[r2SCAN] Na2ZnAlF7 (Imma) (remark: has imaginary modes; without LO-TO splitting): highest optical phonon frequency at Γ = 644 cm-1
[r2SCAN] Fe₂Zr₃Sc₂ (No. 12) (remark: without LO-TO splitting): highest optical phonon frequency at Γ = 228 cm-1
[r2SCAN] AgRbO (No. 139) (remark: without LO-TO splitting): highest optical phonon frequency at Γ = 500 cm-1
[r2SCAN] GaCu₂Sr (No. 166) (remark: without LO-TO splitting): highest optical phonon frequency at Γ = 223 cm-1
[r²SCAN+rVV10] MgCdSe2 (P-4m2) (remark: without LO-TO splitting): highest optical phonon frequency at Γ = 288 cm-1
[r²SCAN+rVV10] silicon diselenide (SiSe₂) (No. 122) (remark: without LO-TO splitting): highest optical phonon frequency at Γ = 450 cm-1 [experiment: SiSe2 (bulk chain structure of edge-sharing tetrahedra, Ibam): highest zone-centre phonon = 515 cm⁻¹ (Raman)]
[r²SCAN+rVV10] copper strontium tin selenide (SrCu₂SnSe₄) (No. 23) (remark: has imaginary modes; without LO-TO splitting): highest optical phonon frequency at Γ = 271 cm-1
[r2SCAN] Hg2Sb2O7 (Fd-3m) (remark: without LO-TO splitting): highest optical phonon frequency at Γ = 810 cm-1
[r2SCAN] AgIn2SbO6 (R3) (remark: without LO-TO splitting): highest optical phonon frequency at Γ = 654 cm-1
[r²SCAN+U+rVV10] Ta2VF12 (P-1) (remark: without LO-TO splitting): highest optical phonon frequency at Γ = 730 cm-1
[r2SCAN] Li2C2O4 (P21/c) (remark: without LO-TO splitting): highest optical phonon frequency at Γ = 1776 cm-1
[r2SCAN] AlCuAg₂O₄ (No. 10) (remark: without LO-TO splitting): highest optical phonon frequency at Γ = 664 cm-1
[r²SCAN+U] ZrV2O6 (Cm) (remark: without LO-TO splitting): highest optical phonon frequency at Γ = 820 cm-1
[r²SCAN+rVV10] NaSmSe2 (R-3m) (remark: without LO-TO splitting): highest optical phonon frequency at Γ = 190 cm-1
[r2SCAN] Al₅Pd₄Ti (No. 123) (remark: without LO-TO splitting): highest optical phonon frequency at Γ = 323 cm-1
[r²SCAN+U] FeV2Se4 (Cm) (remark: without LO-TO splitting): highest optical phonon frequency at Γ = 279 cm-1